Q: What does r2SCAN+rVV10 give for CsAtF (space group I4/mmm)?
A: The cell volume per atom is 35 A^3/atom.

Q: What does r2SCAN give for Li5Mn3P4 (space group Pban)?
A: The cell volume per atom is 16 A^3/atom.

Task: estimate the r2SCAN result for Li4Al3H12(BH4) (space group I-4).
Answer: cell volume per atom 13 A^3/atom

Task: estimate the r2SCAN+rVV10 result for TiOsP2 (space group P21/m).
Answer: cell volume per atom 15 A^3/atom

Q: What does r2SCAN give for VNiAs (space group P-62m)?
A: The cell volume per atom is 13 A^3/atom.

Q: What does r2SCAN give for Gd3Ir2In3Bi (space group P-6)?
A: The cell volume per atom is 24 A^3/atom.

Q: What does HSE06 give for Li4TeO5 (space group P-1)?
A: The cell volume per atom is 9 A^3/atom.
When Li4TeO5 (P-1) is measured, the volume is 9.12 Å³/atom (diffraction).

Task: estimate the r2SCAN+rVV10 result for Y3BiO4Br4 (space group P4mm).
Answer: cell volume per atom 20 A^3/atom

Q: What does PBE give for Ga2Te3 (space group Cc)?
A: The cell volume per atom is 33 A^3/atom.

Task: estimate the r2SCAN result for CaNb3O6 (space group P-62m).
Answer: cell volume per atom 13 A^3/atom

Task: estimate the PBE result for KZn4SbAs2 (space group R-3m).
Answer: cell volume per atom 24 A^3/atom

Task: estimate the r2SCAN+U result for TlCrF4 (space group C2/c).
Answer: cell volume per atom 15 A^3/atom

Q: What does r2SCAN+rVV10 give for Tl2SBr6 (space group Fm-3m)?
A: The cell volume per atom is 29 A^3/atom.

Task: estimate the r2SCAN result for RbFeTi3O8 (space group Cm).
Answer: cell volume per atom 14 A^3/atom

Task: estimate the r2SCAN result for BaSr2Ca4 (space group I4/mmm).
Answer: cell volume per atom 50 A^3/atom

Task: estimate the r2SCAN result for CaRh2P2 (space group I4/mmm).
Answer: cell volume per atom 16 A^3/atom

Task: estimate the r2SCAN+U+rVV10 result for LiWN2Cl4 (space group I-4).
Answer: cell volume per atom 21 A^3/atom

Q: What does r2SCAN+rVV10 give for CoSCl (space group P6_3mc)?
A: The cell volume per atom is 17 A^3/atom.

Task: estimate the HSE06 result for BaHgInF7 (space group P1).
Answer: cell volume per atom 15 A^3/atom

Task: estimate the r2SCAN+U result for La2MnCrO6 (space group C2/m).
Answer: cell volume per atom 12 A^3/atom

Q: What does r2SCAN give for MnFeNiPt2 (space group Cm)?
A: The cell volume per atom is 14 A^3/atom.

Q: What does HSEsol give for Li5InTe4 (space group I-4)?
A: The cell volume per atom is 28 A^3/atom.

Q: What does r2SCAN+rVV10 give for K2TeO4 (space group I4/mmm)?
A: The cell volume per atom is 15 A^3/atom.
Experiment gives K2TeO4 (Pnma) a volume of 18.52 Å³/atom (diffraction).

Q: What does r2SCAN+rVV10 give for Rb2CaPbBr6 (space group P4/m)?
A: The cell volume per atom is 36 A^3/atom.

Task: estimate the r2SCAN+rVV10 result for CsFeWCl7 (space group P42/mmc).
Answer: cell volume per atom 25 A^3/atom

Q: What does r2SCAN+rVV10 give for PtGeTe (space group Pca2_1)?
A: The cell volume per atom is 21 A^3/atom.

Q: What does r2SCAN give for CuSi2P3 (space group Cmc2_1) (NSP calculation)?
A: The cell volume per atom is 18 A^3/atom.

Task: estimate the r2SCAN result for Na2CaGeO4 (space group I-42m).
Answer: cell volume per atom 15 A^3/atom

Q: What does PBE give for HgSc2O4 (space group Fd-3m)?
A: The cell volume per atom is 14 A^3/atom.

Q: What does HSE06 give for CaNbF7 (space group Imma)?
A: The cell volume per atom is 22 A^3/atom.

Task: estimate the HSE06+D3 result for Na2LaBiTe4 (space group C2/m).
Answer: cell volume per atom 31 A^3/atom

Task: estimate the r2SCAN result for CoMnO3 (space group Im-3).
Answer: cell volume per atom 9 A^3/atom